Calculated properties

- tetragonal ordered Zr0.75Ti0.25O2 (space group I-42m, no. 121): r2SCANh theoretical least direct gap 4.95 eV, theoretical band gap with spin-orbit coupling 4.84 eV, density 5.66 g/cm³, energy above competing phases 23 meV/atom
- rhombohedral InYSe3 (space group R3m, no. 160): HSE06 theoretical least direct gap 1.48 eV
- corundum-type Lu2S3: HSE06 theoretical least direct gap 3.85 eV, theoretical band gap with spin-orbit coupling 3.44 eV; vs experimental value: band gap 3.44 eV (295 K, optical absorption edge)
- rhombohedral Bi2SrTe4 (space group R-3m, no. 166): HSE06 theoretical least direct gap 1.27 eV
- BaBi2O(BO3)2 (space group P63/m): r2SCAN+rVV10 theoretical least direct gap 3.26 eV
- orthorhombic CuK2Sb (space group Cmcm, no. 63): HSEsol theoretical least direct gap 1.93 eV, theoretical band gap with spin-orbit coupling 1.70 eV, density 3.44 g/cm³, energy above competing phases -18 meV/atom
- orthorhombic MnErO3: r2SCAN+U (remark: 4f levels left out) theoretical least direct gap 0.56 eV; vs experimental value: MnErO3 (hexagonal, P63cm): band gap 1.6 eV (approximate value, p-type)
- orthorhombic InMg2PN4 (space group Pmn21, no. 31): HSE06 theoretical least direct gap 3.29 eV, density 4.39 g/cm³, energy above competing phases 26 meV/atom
- triclinic Ni3MgB4O10 (space group P1, no. 1): r2SCAN+U theoretical least direct gap 4.08 eV
- cubic Sc2Mn2O7 (space group Fd-3m, no. 227): HSE06 theoretical least direct gap 2.95 eV
- rhombohedral LaGaO3 (space group R-3c): HSE06 theoretical least direct gap 5.56 eV, theoretical band gap with spin-orbit coupling 5.42 eV; vs experimental value: LaGaO3 (Pnma): band gap 4.4 eV
- TeSe (space group P1): HSE06 theoretical least direct gap 1.09 eV, theoretical band gap with spin-orbit coupling 0.86 eV; vs experimental value: Se0.5Te0.5 (alloy, P3121): optical gap 0.75 eV (approximate, nominal composition, optical absorption)
- ScAlCO (space group P63mc): HSE06 theoretical least direct gap 3.45 eV
- Ag2SnTeSe2 (space group Cmc21): HSE06+D3 theoretical least direct gap 0.86 eV, density 6.05 g/cm³, energy above competing phases 86 meV/atom
- tetragonal Ca2Ba2Sb2S (space group I4/mmm, no. 139): HSE06 theoretical least direct gap 1.12 eV, density 4.23 g/cm³, energy above competing phases -6 meV/atom
- monoclinic SnHgAg2Te3S (space group Cm, no. 8): HSE06 theoretical least direct gap 0.56 eV